Computed values

Compound & Symmetry & System & Theory & Result & expt. \\
\hline
GeSb2SeTe3 & Pm & -1% biaxial strain in the (001) plane & HSE06 & theoretical min. direct gap 0.472 eV & - \\
tantalum molybdenum oxide (Ta$_{2}$MoO$_{8}$) & #35 & - & HSE06 & theoretical min. direct gap 2.778 eV; hole effective mass m$_{h}$* harmonically averaged over directions 2.267 m₀; median optical transition energy E$_{med}$ 6.847 eV & - \\
sodium calcium lanthanum bromide (NaCaLaBr$_{6}$) & #143 & - & vdW-DF2 & theoretical min. direct gap 2.990 eV & - \\
magnesium yttrium hafnium oxide (MgY$_{2}$HfO$_{6}$) & #146 & - & vdW-DF-cx & theoretical min. direct gap 4.850 eV & - \\
zircon-type bismuth vanadate & - & +1.5% strain applied along the [001] axis & HSE06 & theoretical min. direct gap 3.835 eV; strain energy E$_{s}$ 2.117 meV atom⁻¹; uniaxial stress (+ tensile, − compressive) 3.206 GPa & - \\
PbN3Cl & P21/m & - & HSE06 & theoretical min. direct gap 3.867 eV; median optical transition energy E$_{med}$ 6.764 eV & - \\
ordered LiTaSe$_{0.5}$Te$_{1.5}$ & #156 & at 4 GPa & TASK & theoretical min. direct gap 1.060 eV & - \\
B4 magnesium sulfide & - & - & evGW@r2SCAN & theoretical min. direct gap 6.052 eV & - \\
tetragonal urea (CH$_{4}$N$_{2}$O) & - & at 2 GPa & HISS & theoretical min. direct gap 7.631 eV; hole effective mass m$_{h}$* harmonically averaged over directions 4.288 m₀ & CH4N2O (P-421m) at ambient pressure: optical gap = 6.18 eV (optical data) \\
calcium nickel fluoride (CaNiF$_{6}$) & #148 & - & M06-2X & theoretical min. direct gap 8.467 eV; median optical transition energy E$_{med}$ 11.76 eV & - \\
magnesium cadmium zinc sulfide (Mg$_{3}$Cd$_{2}$ZnS$_{6}$) & #115 & - & HSE06 & theoretical min. direct gap 3.316 eV; hole effective mass m$_{h}$* harmonically averaged over directions 0.589 m₀ & - \\
C$_{7}$F$_{5}$N & #7 & - & GW (G0W0 from r2SCAN) & theoretical min. direct gap 6.892 eV & - \\
BaYAgSe3 & Cmcm & - & GW (G0W0 from r2SCAN) & theoretical min. direct gap 2.631 eV & - \\
CuAlTe$_{2}$ (copper aluminum ditelluride) & #6 & - & ωB97X & theoretical min. direct gap 5.599 eV & CuAlTe2 (chalcopyrite, I-42d): band gap = 2.06 eV (300 K) \\
ordered K$_{1.75}$Li$_{1.25}$SbO$_{4}$ & #3 & - & HSE06 & theoretical min. direct gap 4.149 eV & - \\
ordered GaTe$_{0.125}$Se$_{0.5}$S$_{0.375}$ & #156 & under biaxial strain of -1.6% in the (0001) plane & HSE06+D3 & theoretical min. direct gap 1.095 eV & - \\
chloranil (C$_{6}$Cl$_{4}$O$_{2}$) & - & - & GW (G0W0 from r2SCAN) & theoretical min. direct gap 4.244 eV & - \\
C$_{10}$H$_{4}$Cl$_{2}$N$_{2}$S & #2 & - & GW (G0W0 from r2SCAN) & theoretical min. direct gap 3.537 eV & - \\
ordered K$_{0.5}$Li$_{0.5}$Sn$_{2}$Cl$_{5}$ & #97 & at 3 GPa & HSE06@PBE & theoretical min. direct gap 3.619 eV & - \\
ordered In$_{0.6}$Ga$_{0.4}$P$_{0.4}$Sb$_{0.6}$ & #5 & - & TPSS & theoretical min. direct gap 0.218 eV & - \\
InN (indium nitride) & #160 & - & mBJ & theoretical min. direct gap 0.678 eV & InN (P63mc): band gap = 0.7 eV (photoluminescence) \\
ScHTeSe & #36 & - & r2SCAN+D3(BJ) & theoretical min. direct gap 0.970 eV & - \\
MgCd2S2Se & I4mm & - & B3PW91 & theoretical min. direct gap 2.726 eV & - \\
BiBr$_{2}$I & #12 & - & DD-RSH-CAM & theoretical min. direct gap 3.868 eV & - \\
ordered AlP$_{0.25}$As$_{0.25}$Sb$_{0.5}$ & #121 & - & HSE06 & theoretical min. direct gap 1.642 eV & - \\
lanthanum cesium selenide (LaCsSe$_{2}$) & #166 & - & PBEsol+SOC & theoretical min. direct gap 2.152 eV & - \\
CSi$_{5}$ & #155 & under biaxial strain of +0.5% in the (0001) plane & MS2 & theoretical min. direct gap 1.319 eV & - \\
silver gold mercury sulfide (AgAu$_{3}$Hg$_{4}$S$_{4}$) & #2 & under biaxial strain of -1.5% in the (100) plane & HSE06 & theoretical min. direct gap 2.019 eV; strain energy E$_{s}$ 2.230 meV atom⁻¹; average in-plane normal stress (+ tensile, − compressive) -0.704 GPa & - \\
RbAu2PSe4 & I222 & - & DD-r2SCANH+SOC & theoretical min. direct gap 2.695 eV & - \\
gold scandium oxide (AuScO$_{2}$) & #166 & - & mBJ & theoretical min. direct gap 2.620 eV & - \\
SiNH$_{6}$F & #160 & at 2 GPa & B3PW91 & theoretical min. direct gap 7.006 eV; median optical transition energy E$_{med}$ 12.50 eV & - \\
greenockite (cadmium sulfide) & - & +3% shear deformation between [0001] and [11$\bar{2}$0] & MS-B86bl & theoretical min. direct gap 1.478 eV & unstrained CdS (P63mc): band gap = 2.4 eV (bulk) \\